First-principles data

Compound  Symmetry  Case  experiment  Method  Remark  Result
rhombohedral NaAuClBr  R3m  lattice fixed to that of NaAgClBr  -  PBE  -  average nearest-neighbor distance 2.784 Å; mean distance d_avg of the 6 nearest atoms from the Au site 2.871 Å
ordered AlSe₀.₅S₀.₅  -  isolated sheet, biaxially strained in plane by -0.75%  -  MACE-MPA-0 (machine-learned potential)  -  strain energy 1.130 meV per atom; mean normal membrane stress (tension positive) -0.852 N/m
L10 FeNi  -  +2% (001) biaxial strain  -  PBEsol  -  lowest zone-center optical phonon frequency (negative if imaginary) 213.4 1/cm
monoclinic ordered W₀.₅Mo₀.₅Pt  Pm  -  -  PBE  doubtful: it includes the strain energy of another functional's geometry  E_form -0.18 eV per atom
4H-germanium  P6₃/mmc  +2% (0001) biaxial strain  -  PBEsol  -  mean biaxial stress (tension positive) 2.950 GPa
monoclinic Ru₃IrO₈ (ruthenium iridium oxide)  C2/m  -1.5% (001) biaxial strain  -  BLYP  -  N(E) within ~0.4 eV of EF 0.609 states/eV per atom; strain energy 4.594 meV per atom; mean biaxial stress (tension positive) -4.381 GPa
tetragonal TaVSe₅ (tantalum vanadium selenide)  I4mm  pressurized to 6 GPa  -  PBEsol  -  N(E) within ~0.2 eV of EF 0.570 states/eV per atom
Zn4TeO7  F-43m  -  -  PBEsol  -  volume 13.2 Å³/atom
trigonal ordered Hg₀.₂₅Zn₀.₇₅S  P3m1  -  -  PW91  -  orientationally averaged effective hole mass (harmonic average) 0.404 m_0
orthorhombic AlB₂Sb₃  Amm2  -  -  r2SCAN  -  calculated energy band gap 0.46 eV
Ge2N2O  Cmc21  -1.2% uniaxial strain along [001]  Ge2N2O (Cmc21): a = 9.312, b = 5.755, c = 5.105 Å (time-of-flight neutron diffraction, on the paper's own axes)  PBE  -  unit cell dimension a 9.451 Å; b-axis lattice constant 5.843 Å; c 5.117 Å; ρ 4.449 g cm⁻³; average nearest-neighbor distance 1.802 Å; shortest center-to-vertex distance in the Ge coordination polyhedron 1.781 Å
monoclinic Na₂CoHfO₄ (sodium cobalt hafnium oxide)  C2/m  -  -  PBE  -  mean distance d_avg of the 6 nearest atoms from the Hf site 2.107 Å